First-principles data

GaTaAs (space group P4/nmm) / DFT-LDA / computed bandgap: 0.00 eV
Al3PAsSb (space group Cm) / r2SCAN meta-GGA / formation energy: -0.51 eV/atom
NbSnHf2O8 (space group Cmm2) / PET-OMat-S (machine-learned potential) / B_0: 185 GPa
Ni2YSiP (space group Fmm2) / HSE06 hybrid DFT / volume: 14.2 Å³/atom
HgZn2PI3 (space group Pm) / DFT (PBEsol) / static ε_r: 9.7
B1 MgS / DFT-LDA / energy per atom referenced to the P42/mnm structure: -110.3 meV/atom
WAl2O6 (space group P-31m), (0001) plane strained biaxially by -1.2% / HSE06 hybrid DFT / computed E_g (direct): 4.358 eV
NiP (space group Cmcm) / DFT-LDA / N(E) within ~0.2 eV of E_F: 0.440 states/eV per atom / ⟨v_F⟩: 5.998 10⁵ m/s
ZnAgCdPt (space group P4mm) / HSE03+SOC (remark: doubtful: it relaxed to a cell whose proportions differ from the given one's by over 8%) / N(E) within ~0.2 eV of E_F: 0.271 states/eV per atom / ⟨v_F⟩: 9.821 10⁵ m/s
GaInN2 (space group R-3m), lattice fixed to that of ScGaN2 / HSE06 hybrid DFT / computed bandgap: 2.10 eV; vs experiment: In0.5Ga0.5N (alloy, wurtzite, P63mc): band gap = 1.75 eV (film, 295 K, optical absorption)
AgSbSe (space group C2/m) / PET-OMat-S (machine-learned potential) / formation energy: -0.06 eV/atom
Ti2HfS5Se (space group P3m1) / r2SCAN meta-GGA / N(E) within ~0.2 eV of E_F: 0.100 states/eV per atom